DFT results

Crystal & Symmetry & System & Functional & Remark & Result & expt. \\
\hline
MgSiO3 & C2/m & (100) surface, 10.3 Å film & DFT (PBEsol) & - & electron affinity 3.34 eV & - \\
Y₂GaN₃ & P3m1 & neutral missing Y atom (site 1 of 4), 36-atom cell, from the pure elements & DFT-LDA & doubtful: it includes the strain energy of another functional's geometry & formation energy E_f 10.46 eV & - \\
Cu₄SO & P4̄3m & - & r2SCAN meta-GGA & - & heat of formation -0.32 eV atom⁻¹ & - \\
MoCo & P4/mmm & (101) surface, 8.5 Å film & DFT (PBEsol) & - & calculated band gap 0.00 eV & - \\
Fe & Fm-3m & (001) surface, 8.5 Å film & DFT-LDA & doubtful & work function Φ 4.71 eV & Fe (Im-3m): work function = 4.67 eV ((001) face) \\
C54 TiSi₂ & Fddd & (0 0 1) face, 10.7 Å film & DFT (PBEsol) & - & work function Φ 3.60 eV & TiSi2 (Fddd): work function = 3.95 eV \\
Ni & - & (1 1 1) face, 13.8 Å film & DFT-LDA & - & surface energy per unit area 2.49 J m-2 & Ni (Fm-3m): mean surface energy = 2.28 J/m² \\
La₄N₃H₃ & P2/m & - & revPBE & doubtful: it includes the strain energy of another functional's geometry & heat of formation -0.90 eV atom⁻¹ & - \\
ZnCdSSe & R3m & (112̄0) face, 4.1 Å film & DFT (PBEsol) & - & nearest-neighbor distance averaged over all atoms 2.334 Å; z_max − z_min of the slab's atomic positions 2.452 Å; shortest interatomic contact 2.259 Å & - \\
PbTh & R3̄m & (112̄0) face, 3.5 Å film & DFT (PBEsol) & - & surface energy per unit area 1.07 J m-2 & - \\
RbMgBO3 & P63/mmc & - & HSEsol & - & calculated widest DOS gap near the Fermi level E_F 5.909 eV; calculated E_gap (HOMO-LUMO) 5.909 eV & - \\
TiZrSrBaO₆ & F4̄3m & - & MACE-MPA-0+D3(BJ) (machine-learned potential) & doubtful: the cell and its end members may not have kept one structure & formation energy referenced to the I4mm phases of BaSrTi₂O₆ and BaSrZr₂O₆ 1.869 meV/atom & - \\
GeSi₇ & Cmm2 & (0 1 0) face, 4.7 Å film, hydrogen-capped & HSE06@PBE & - & IP 5.41 eV & - \\
W₂MoNbTe₈ & Pm & - & PBE+D3(BJ) & - & D_calc 8.895 g/cm3; nearest-neighbor distance averaged over all atoms 2.748 Å; cell length a 6.383 Å; unit-cell parameter b 3.498 Å; lattice parameter c 13.22 Å; lattice parameter β (conventional cell) 94.14 degrees & - \\
AgPAsI & Pmm2 & (1 1 0) face, 8.2 Å film & PBE+D3(BJ) & doubtful: it includes the strain energy of another functional's geometry & surface energy per unit area 0.22 J m-2 & - \\
Ni₅Pt₃Si₄ & P3m1 & Bi at the Si position (next to 8 Ni and 3 Pt), 25% Bi & r2SCAN meta-GGA & - & DOS within ~0.4 eV of E_F 0.423 states/eV per atom & - \\
Cu₂AgCo & P4/mmm & - & PET-OMat-S (machine-learned potential) & without LO-TO splitting & highest Γ-point phonon frequency 239 1/cm & - \\
Cr₄NbTa & F4̄3m & Zr at the Ta position, 1 in 4 & DFT (PBEsol) & - & energy of substitution 0.24 eV & - \\
BiSbTe₃ & - & neutral Bi antisite on the Sb site in a sheet, 20-atom cell & DFT-LDA & - & electron affinity 4.49 eV & - \\
MoTiSi₄ & F222 & (1 1 0) face, 4.0 Å film & DFT (PBE) & - & DOS within ~0.2 eV of E_F 0.608 states/eV per atom & - \\
Al₂NiCo & P4/mmm & (1 1 0) face, 4.0 Å film & DFT (PBEsol) & - & nearest-neighbor distance averaged over all atoms 2.461 Å; z_max − z_min of the slab's atomic positions 2.183 Å; shortest interatomic contact 2.458 Å & - \\
IrMo₃ & Pm3̄n & Ni at the Ir position, 1 in 8 & DFT (PBEsol) & - & DOS within ~0.4 eV of E_F 1.065 states/eV per atom & - \\
Ca3PbF8 & Pm-3m & S substituting for F, 1 in 16 & PBEsol+D3(BJ) & - & net spin magnetic moment per cell 1 μB; highest spin moment of any atom 0.448 μB & - \\
Pb3Cd3SeS2Te3 & Cm & - & RPBE & doubtful & electron band mass 0.19 m_0 & - \\